DFT results

formula & symmetry & case & theory & remark & result & observed \\
\hline
ordered Hf$_{0.5}$Ti$_{0.5}$S$_{1.25}$Se$_{0.75}$ & P3m1 & substitutional Nb impurity at the Hf site (Nb$_{Hf}$) (site 1 of 2), 1 in 8 & HSE06+D3(BJ) & doubtful: a missing or small moment may come from starting with too little spin, or none & calculated widest band gap in the vicinity of the Fermi level 0.202 eV; calculated HOMO-LUMO gap 0.000 eV & - \\
HSe$_{2}$Y & P2$_{1}$/m & - & r²SCAN+D3(BJ) & - & harmonic mean of the directional hole effective masses 0.622 m_0 & - \\
zinc-blende InP & F-43m & - & HSE12s & - & calculated direct band gap 1.441 eV & band gap = 1.35 eV (sphalerite, at Γ) \\
BaGa$_{2}$Ni$_{3}$ & P$\bar{1}$ & - & MS-PBEl & - & density of states within about 0.4 eV of the Fermi energy 0.666 states/eV per atom & - \\
Pt2Fe3Si2 & C2/m & - & SevenNet-0 (machine-learned potential) & - & incompressibility 200 GPa & - \\
ordered Si$_{0.5}$Ge$_{0.25}$Sn$_{0.25}$ & P3m1 & neutral missing Sn atom (V$_{Sn}$) (next to 4 Si), 36-atom cell & r2SCAN & - & average outward displacement of the defect's nearest neighbors -0.678 Å; maximum host-atom displacement 0.727 Å & - \\
PtTe$_{6}$V$_{2}$ & C2/m & ultrathin sheet, 2 layers & r²SCAN+D3(BJ)-ATM & - & vacuum work function 5.09 eV & - \\
Al$_{2}$Se$_{3}$ & I4$_{1}$md & - & r2SCAN & - & ΔE$_{f}$ -1.00 eV/atom & Al2Se3 (Cc): formation enthalpy = -566.8 kJ/mol (powder, 298 K, tabulated standard enthalpy of formation) \\
MgO$_{6}$Si$_{2}$Sn & - & ultrathin sheet & revTPSS & doubtful & valence band maximum below the vacuum level 4.54 eV & - \\
β-GaSe & - & substitutional Ge impurity at the Se site (Ge$_{Se}$), 1 in 16 & LDA & doubtful: it includes the strain energy of another functional's geometry & energy of substitution 2.53 eV & - \\
BaCu$_{2}$GaS$_{4}$ & I$\bar{4}$2m & - & PET-OMAD-S (machine-learned potential) & - & incompressibility 64 GPa & - \\
ordered Sc$_{2}$CuGa$_{0.5}$Al$_{0.5}$ & R$\bar{3}$m & substitutional Zn impurity at the Al site (Zn$_{Al}$), 1 in 4 & BEEF-vdW & doubtful: it includes the strain energy of another functional's geometry & energy of substitution 0.24 eV & - \\
Cd$_{2}$S$_{2}$SeZn & Cm & substitutional Au impurity at the Zn site (Au$_{Zn}$), 1 in 5 & r2SCAN & - & total spin moment m$_{s}$ of the cell 0.999 μB; largest single-site spin moment (m$_{max}$) 0.252 μB & - \\
ordered Sn$_{0.5}$Ge$_{0.4}$Si$_{0.1}$ & Cm & - & PBEsol & - & density of states within about 0.4 eV of the Fermi energy 0.097 states/eV per atom & - \\
I$_{2}$RbTl & R3m & substitutional Cd impurity at the Tl site (Cd$_{Tl}$), 1 in 7 & r2SCAN & - & total spin moment m$_{s}$ of the cell 1 μB; largest single-site spin moment (m$_{max}$) 0.533 μB & - \\
FPb$_{3}$Sr$_{5}$ & Fmmm & - & r²SCAN+rVV10 & - & density of states within about 0.4 eV of the Fermi energy 0.563 states/eV per atom & - \\